With r²SCAN+rVV10, we obtain for half-Heusler LiMnAs a largest site-resolved magnetic moment of 4.14 μB, a spontaneous magnetization of 0.00 T and a magnetic energy difference ΔE = E_other − EFM (lowest-energy other order) of -190 meV per magnetic atom. When LiMnAs (tetragonal, antiferromagnetic, P4/nmm) is measured, the ordered moment is 3.72 μB (for Mn, 1.6 K, neutron powder diffraction).

With r²SCAN+U, we obtain for FeGaO3 [P63/mmc, #194] a largest site-resolved magnetic moment of 3.70 μB, a spontaneous magnetization of 0.00 T and a magnetic energy difference ΔE = E_other − EFM (lowest-energy other order) of -289 meV per magnetic atom. When FeGaO3 (Pc2_1n, Pna21) is measured, the ordered moment is 4.5 μB (for Fe, Fe2 site). When FeGaO3 (orthorhombic Pc2_1n, Pna21) is measured, the saturation moment per atom is 0.09 μB (ceramic, 5 K, vibrating sample magnetometry).

Calculations on V3Si2O7 [C2/m] with r²SCAN+U yield a largest site-resolved magnetic moment of 2.14 μB, a spontaneous magnetization of 0.00 T and a magnetic energy difference ΔE = E_other − EFM (lowest-energy other order) of -292 meV per magnetic atom.

With r2SCAN, we obtain for MnCoGa2 [I4/mmm, #139] a largest site-resolved magnetic moment of 3.53 μB, a spontaneous magnetization of 0.00 T, an abs(P(EF)) of 0.00 % and a magnetic energy difference ΔE = E_other − EFM (lowest-energy other order) of -36.3 meV per magnetic atom. In the lab, MnCoGa2 (Fm-3m) shows a saturation moment per atom of 0.335 μB (5 K, magnetometry).

With r2SCAN, we obtain for Sr2Cu3Co2N3 [P4/nmm] (remark: the magnetic order is undecided) a largest site-resolved magnetic moment of 1.75 μB, a spontaneous magnetization of 0.00 T and an abs(P(EF)) of 0.00 %.

Calculations on CuAl2O4 [I41/amd, #141] with HSE06 yield a largest site-resolved magnetic moment of 0.79 μB, a spontaneous magnetization of 0.00 T and a magnetic energy difference ΔE = E_other − EFM (lowest-energy other order) of -2 meV per magnetic atom.

With r²SCAN+U, we obtain for CoMn2O5 [Pm] a largest site-resolved magnetic moment of 2.67 μB, a spontaneous magnetization of 0.00 T and a magnetic energy difference ΔE = E_other − EFM (lowest-energy other order) of -39 meV per magnetic atom.

With r²SCAN+rVV10, we obtain for IrWO5 [P21, #4] (remark: the magnetic order is undecided) a largest site-resolved magnetic moment of 0.27 μB, a spontaneous magnetization of 0.06 T, an abs(P(EF)) of 41 % and a magnetic energy difference ΔE = E_other − EFM (lowest-energy other order) of 0.2 meV per magnetic atom.

With r2SCAN, we obtain for Ge2TcO6 [P1, #1] a largest site-resolved magnetic moment of 1.35 μB, a spontaneous magnetization of 0.00 T and a magnetic energy difference ΔE = E_other − EFM (lowest-energy other order) of -158 meV per magnetic atom.

Calculations on BaLaCuF7 [P-1, #2] with r2SCAN (remark: the magnetic order is undecided) yield a largest site-resolved magnetic moment of 0.77 μB, a spontaneous magnetization of 0.00 T and a magnetic energy difference ΔE = E_other − EFM (lowest-energy other order) of -0.3 meV per magnetic atom.

With r2SCAN, we obtain for BaLa5Ga3 [Pnma] (remark: the magnetic order is undecided) a largest site-resolved magnetic moment of 0.24 μB, a spontaneous magnetization of 0.08 T, an abs(P(EF)) of 76 % and a magnetic energy difference ΔE = E_other − EFM (lowest-energy other order) of 2 meV per magnetic atom.

With r2SCAN, we obtain for Fe2GaGe [I4/mmm, #139] a largest site-resolved magnetic moment of 2.49 μB, a spontaneous magnetization of 0.00 T, an abs(P(EF)) of 0.00 % and a magnetic energy difference ΔE = E_other − EFM (lowest-energy other order) of -154 meV per magnetic atom.

With r2SCAN, we obtain for NiMnTi2N4 [Pmmn] a largest site-resolved magnetic moment of 3.33 μB, a spontaneous magnetization of 0.00 T, an abs(P(EF)) of 0.00 % and a magnetic energy difference ΔE = E_other − EFM (lowest-energy other order) of -154 meV per magnetic atom.

With r²SCAN+rVV10, we obtain for VSb2Te4 [R-3m, #166] (remark: the magnetic order is undecided) a largest site-resolved magnetic moment of 2.67 μB, a spontaneous magnetization of 0.17 T and a magnetic energy difference ΔE = E_other − EFM (lowest-energy other order) of 0.1 meV per magnetic atom.

Calculations on LiMn8Al3B8 [P2/m, #10] with r2SCAN yield a largest site-resolved magnetic moment of 2.60 μB, a spontaneous magnetization of 0.00 T, an abs(P(EF)) of 0.00 % and a magnetic energy difference ΔE = E_other − EFM (lowest-energy other order) of -72.2 meV per magnetic atom.

Calculations on CuV4O10 [C2/m, #12] with r2SCAN (remark: the magnetic order is undecided) yield a largest site-resolved magnetic moment of 0.28 μB, a spontaneous magnetization of 0.00 T, an abs(P(EF)) of 0.00 % and a magnetic energy difference ΔE = E_other − EFM (lowest-energy other order) of -1 meV per magnetic atom.

Calculations on MnFe2Pd [Pmma] with r2SCAN yield a largest site-resolved magnetic moment of 4.06 μB, a spontaneous magnetization of 2.18 T, an abs(P(EF)) of 45 % and a magnetic energy difference ΔE = E_other − EFM (lowest-energy other order) of 7 meV per magnetic atom.

Calculations on La2Cr2B3 [P-1, #2] with r2SCAN yield a largest site-resolved magnetic moment of 1.47 μB, a spontaneous magnetization of 0.02 T, an abs(P(EF)) of 4 % and a magnetic energy difference ΔE = E_other − EFM (lowest-energy other order) of -28 meV per magnetic atom.

With PBEsol, we obtain for Co3Rh4Be3 [P4/mmm, #123] a largest site-resolved magnetic moment of 1.89 μB, a spontaneous magnetization of 0.00 T, an abs(P(EF)) of 0.00 % and a magnetic energy difference ΔE = E_other − EFM (lowest-energy other order) of -5 meV per magnetic atom.

With r2SCAN, we obtain for ZrMnSb [F-43m, #216] a largest site-resolved magnetic moment of 2.81 μB, a spontaneous magnetization of 0.37 T, an abs(P(EF)) of 96 % and a magnetic energy difference ΔE = E_other − EFM (lowest-energy other order) of 92 meV per magnetic atom.

With r²SCAN+U, we obtain for SrNiIrO6 [P-31c, #163] a largest site-resolved magnetic moment of 1.05 μB, a spontaneous magnetization of 0.00 T and a magnetic energy difference ΔE = E_other − EFM (lowest-energy other order) of -14 meV per magnetic atom.

Calculations on MnCrOF2 [Ibca, #73] with r²SCAN+U yield a largest site-resolved magnetic moment of 4.21 μB, a spontaneous magnetization of 0.00 T and a magnetic energy difference ΔE = E_other − EFM (lowest-energy other order) of -32 meV per magnetic atom.

Calculations on CuMg4O5 [I4/m, #87] with r²SCAN+U yield a largest site-resolved magnetic moment of 0.68 μB, a spontaneous magnetization of 0.00 T and a magnetic energy difference ΔE = E_other − EFM (lowest-energy other order) of -113 meV per magnetic atom.

Calculations on Co4Ni4Pd [Cmcm, #63] with r2SCAN yield a largest site-resolved magnetic moment of 2.03 μB, a spontaneous magnetization of 1.26 T, an abs(P(EF)) of 58 % and a magnetic energy difference ΔE = E_other − EFM (lowest-energy other order) of 60 meV per magnetic atom.

Calculations on SrCuAsF7 [P-1, #2] with r2SCAN (remark: the magnetic order is undecided) yield a largest site-resolved magnetic moment of 0.78 μB, a spontaneous magnetization of 0.08 T and a magnetic energy difference ΔE = E_other − EFM (lowest-energy other order) of -0.2 meV per magnetic atom.

Calculations on SrMoFe [P4/nmm] with r2SCAN yield a largest site-resolved magnetic moment of 1.82 μB, a spontaneous magnetization of 0.00 T, an abs(P(EF)) of 0.00 % and a magnetic energy difference ΔE = E_other − EFM (lowest-energy other order) of -93 meV per magnetic atom.

Calculations on NaV3S6 [P-1, #2] with r2SCAN yield a largest site-resolved magnetic moment of 1.27 μB, a spontaneous magnetization of 0.00 T and an abs(P(EF)) of 0.00 %.

With r²SCAN+U+rVV10, we obtain for ZnMnGeO4 [Pnma] a largest site-resolved magnetic moment of 4.22 μB, a spontaneous magnetization of 0.00 T and a magnetic energy difference ΔE = E_other − EFM (lowest-energy other order) of -16 meV per magnetic atom.

With r²SCAN+U+rVV10, we obtain for W2MoO7 [P-1] (remark: the magnetic order is undecided) a largest site-resolved magnetic moment of 1.69 μB, a spontaneous magnetization of 0.00 T and a magnetic energy difference ΔE = E_other − EFM (lowest-energy other order) of -10 meV per magnetic atom.

With r2SCAN, we obtain for GeMoO4 [P21/c, #14] a largest site-resolved magnetic moment of 0.40 μB, a spontaneous magnetization of 0.00 T and a magnetic energy difference ΔE = E_other − EFM (lowest-energy other order) of -17 meV per magnetic atom.

With r2SCAN, we obtain for LuFe4Si2 [Pnnm, #58] (remark: the magnetic order is undecided) a largest site-resolved magnetic moment of 2.48 μB, a spontaneous magnetization of 0.00 T, an abs(P(EF)) of 0.00 % and a magnetic energy difference ΔE = E_other − EFM (lowest-energy other order) of -2 meV per magnetic atom.

With r²SCAN+rVV10, we obtain for FeSc2TaS6 [I41/amd, #141] a largest site-resolved magnetic moment of 3.16 μB, a spontaneous magnetization of 0.00 T, an abs(P(EF)) of 0.00 % and a magnetic energy difference ΔE = E_other − EFM (lowest-energy other order) of -22 meV per magnetic atom.